DFT results

orthorhombic PrMgSn (Pnma), (101) surface, slab: large by BEEF-vdW, on RPBE's structures → H adsorption energy (BEEF-vdW) -0.66 eV
A15 Nb3Al (Pm-3n) by DFT-r2SCAN → surface energy γ of the lowest-energy face in its most stable termination 2.10 J m-2
NaNd(SeO4)2 (P-1) by DFT-HSE06 (remark: 4f levels left out) → calculated minimum direct energy gap 5.85 eV
Ti6Ga2N (P4/mmm) by DFT-r2SCAN → formation enthalpy -0.8 eV per atom
rhombohedral K3MnCrO8 (R3m) by DFT-HSE06 → calculated bandgap 2.0 eV
monoclinic ScGa7N8 (Cm), substitutional niobium on the gallium site (Nb_Ga) by the study of a defect in HSE06 (with r2SCAN's lattice and size correction) → HSE06 donor ionization energy 0.31 eV, deepest defect energy level above the VBM or below the CBM, whichever is closer (DFT-HSE06) 0.81 eV
RhSi (Pnma) by DFT-r2SCAN → formation enthalpy -0.8 eV per atom [experiment: RhSi (P213): formation enthalpy -122.17 kJ/mol]
tetragonal TiPt7 (I4/mmm), (116) surface by DFT-r2SCAN → surface energy 1.9 J m-2
CrVO4-type InPO4 by HSEsol → calculated bandgap 4.6 eV [experiment: band gap 4.5 eV (orthorhombic)]
orthorhombic Pt3Si2 (Cmcm), neon interstitial defect (Ne_i) by DFT-r2SCAN (remark: with the framework broken) → binding energy of a single interstitial Ne atom -2.94 eV
tetragonal KPd6Se2 (P4/mmm) by DFT-r2SCAN → crystallographic density Dx 8.10 g/cc, formation energy with respect to competing phases 41 meV atom⁻¹, E_coh per atom 3.75 eV per atom, density of states at the Fermi level 0.89 per eV per atom
In2AsS (P4/mmm) by r2SCANh → formation enthalpy -0.4 eV per atom
monoclinic Ca16PtSi7O32 (Cm) by DFT-r2SCAN → volume per atom 14 A^3/atom
rhombohedral PdAu (R-3m) by DFT-r2SCAN → volume per atom 16 A^3/atom
monoclinic Mg6Ag3Cd (P21/m), (31-1) surface by DFT-r2SCAN → work function φ 4.0 eV
tetragonal Au4Al (I4/m) by DFT-r2SCAN → crystallographic density Dx 16.03 g/cc, formation energy with respect to competing phases 47 meV atom⁻¹, E_coh per atom 3.62 eV per atom, density of states at the Fermi level 0.27 per eV per atom [experiment: Au4Al (cubic): density 16.38 g/cm³ (X-ray density from lattice constant)]
rhombohedral Sc2AsS (R-3m) by DFT (LDA) → crystallographic density Dx 4.57 g/cc, formation energy with respect to competing phases 7 meV atom⁻¹, density of states at the Fermi level 0.37 per eV per atom
HfZr5N6 (C2/m) by DFT-r2SCAN → surface energy γ of the lowest-energy face in its most stable termination 1.58 J m-2, work function ϕ of the energetically favoured termination of the easiest-to-form crystal face 2.15 eV
rhombohedral Si5O(PO4)6 (R-3), (2-1-16) surface by DFT-r2SCAN → surface energy 1.2 J m-2
rhombohedral RhPd23Sb12Te12 (R3) by DFT-r2SCAN → formation enthalpy -0.4 eV per atom
Au2InGa (P21/m) by r2SCAN+rVV10 → formation enthalpy -0.2 eV per atom
perovskite CuSeO3 (Pnma) by DFT-r2SCAN → crystallographic density Dx 5.37 g/cc, formation energy with respect to competing phases 16 meV atom⁻¹, E_coh per atom 3.76 eV per atom
triclinic Li2Mg2Ag5 (P-1), (1-11) surface by DFT-r2SCAN → surface energy 0.9 J m-2
monoclinic Sn4SeBr6 (Cm) by r2SCAN+rVV10 → volume per atom 30 A^3/atom
W17O47 (P2/m) by DFT-r2SCAN → volume per atom 13 A^3/atom [experiment: volume 13.41 Å³/atom (diffraction)]
Ti3Nb2C4 (C2/m), (201) surface by DFT-r2SCAN → surface energy 2.5 J m-2
L10 FePd by DFT-r2SCAN → E_form of the lowest-energy stoichiometric antisite pair 0.44 eV
cubic CuAl5O8 (F-43m), (100) surface by r2SCAN+rVV10 → ionization energy 3.1 eV
monoclinic Sc5TaC4 (C2/m) by DFT-r2SCAN → calculated bandgap 0.0 eV
tetragonal RbAuPb3 (I4mm) by r2SCAN+rVV10 → Wulff shape elongation 1, flatness of the crystal's equilibrium form 1.05, Wulff area fraction of the main facet family 28 %, area-averaged γ of the equilibrium crystal shape (ECS) 0.50 J m-2, 5 nm particle formation energy -0.094 eV per atom, equilibrium crystal shape (ECS) sphericity Ψ 0.97
cubic Cu15Ge4 (I-43d), (111) surface by RPBE → RPBE adsorption energy of N 1.41 eV
LiZr2N3 (Immm) by DFT-r2SCAN → shear modulus 123 GPa, Young's modulus 303 GPa